Calculated properties

Y$_{2}$Mo$_{2}$Ge$_{2}$C, thin (100)-oriented layer, ~9 Å thick, indexed on the ordered crystal's axes, outermost Mo replaced by Nb by LDA -> E$_{vac}$ − E$_{F}$ 3.63 eV
TiW3 in Immm, (010) surface, 4.4 Å film by MS-B86bl (remark: doubtful: it includes the strain energy of another functional's geometry) -> γ$_{surf}$ 3.01 J m⁻²
In$_{2}$Al$_{5}$P$_{2}$As$_{5}$ in R3m, Si$_{\mathrm{As}}$ (site 1 of 5), 1 of 20 replaced by r2SCAN -> substitutional energy 2.35 eV
Ti2VMo5 in I4/mmm, neutral V vacancy, 32-atom cell, from the pure elements by PBEsol -> ΔE$_{f}$ 3.69 eV
SrSiAs$_{2}$(110) surface in I-42d, film thickness 5.0 Å by HSE06 -> mean nearest-neighbour distance 2.466 angstrom, geometric slab thickness excluding atomic radii 3.618 angstrom, separation of the closest pair of atoms 2.206 angstrom
Ag2SiTe3 in Cmc21 by HSE06 -> calculated band gap E$_{g}$ 1.30 eV
Ba$_{2}$Cu$_{2}$Cd$_{2}$S$_{5}$(100) surface in C2/m, film thickness 6.6 Å by BEEF-vdW -> calculated band gap E$_{g}$ 0.81 eV [experimental value: bulk Ba2Cu2Cd2S5 (C2/m): band gap 2.21 eV (UV-vis diffuse reflectance)]
Co6AgIrAl8 in Pm-3m by r2SCAN -> calculated band gap E$_{g}$ 0.00 eV
Ge$_{3}$AsP$_{2}$ in C2/m, Sb$_{\mathrm{Ge}}$ (next to 1 Ge and 3 P), 1 of 18 replaced by r2SCAN+D3(BJ) (remark: doubtful) -> substitutional energy 1.42 eV
Cu3AuAg2Zn8 in Pm by r2SCAN -> atomic volume 15.0 A^3/atom
FeIr$_{2}$Rh(100) surface in I4/mmm, film thickness 3.8 Å by LDA -> magnetic moment 0.83 μB/atom
ScTi$_{3}$ in P6$_{3}$/mmc, Lu$_{\mathrm{Sc}}$, 1 of 6 replaced by OFR2 -> D(E) averaged from about 0.4 eV below to about 0.4 eV above E$_{F}$ 1.236 states/eV per atom
Zr$_{4}$WZn$_{3}$ in P4/mmm by r2SCAN+SOC -> D(E) averaged from about 0.2 eV below to about 0.2 eV above E$_{F}$ 0.603 states/eV per atom
VMo$_{3}$Ga$_{2}$C$_{2}$ in P3m1, Va$_{\mathrm{Mo}}^{0}$ (site 2 of 3), 32-site supercell by optB88-vdW (remark: doubtful: the average over energy may be far from the value at the Fermi level itself, and can even change the other way) -> D(E) averaged from about 0.4 eV below to about 0.4 eV above E$_{F}$ 0.592 states/eV per atom
Ru$_{2}$Si in Pnma, Li$_{\mathrm{Si}}$, 1 of 8 replaced by HSE06 -> D(E) averaged from about 0.4 eV below to about 0.4 eV above E$_{F}$ 0.572 states/eV per atom
SrTaF7 in P21/m, Se substituting for F (site 3 of 5), 1 in 28 by HSE06 (remark: doubtful) -> calculated largest gap near E$_{F}$ 2.484 eV